Ge2SbScSe5, 2D sheet, biaxial in-plane strain ε = +1% / HSE06 / calculated band gap E_g: 0.95 eV
wurtzite CdTe / optB86b-vdW / calculated band gap E_g: 0.72 eV; vs observed: CdTe (wurtzite, P63mc): band gap 1.53 eV (nanostructure, micro-photoluminescence)
CMg3Te in Pm-3m, no. 221, -1.2% isotropic strain within the (001) plane / HSE06@PBE / calculated band gap E_g: 1.31 eV
ordered Cd0.5Zn0.5Te in P-4m2, no. 115, in the unit cell of HgZnTe2 / PBE0 / calculated band gap E_g: 2.43 eV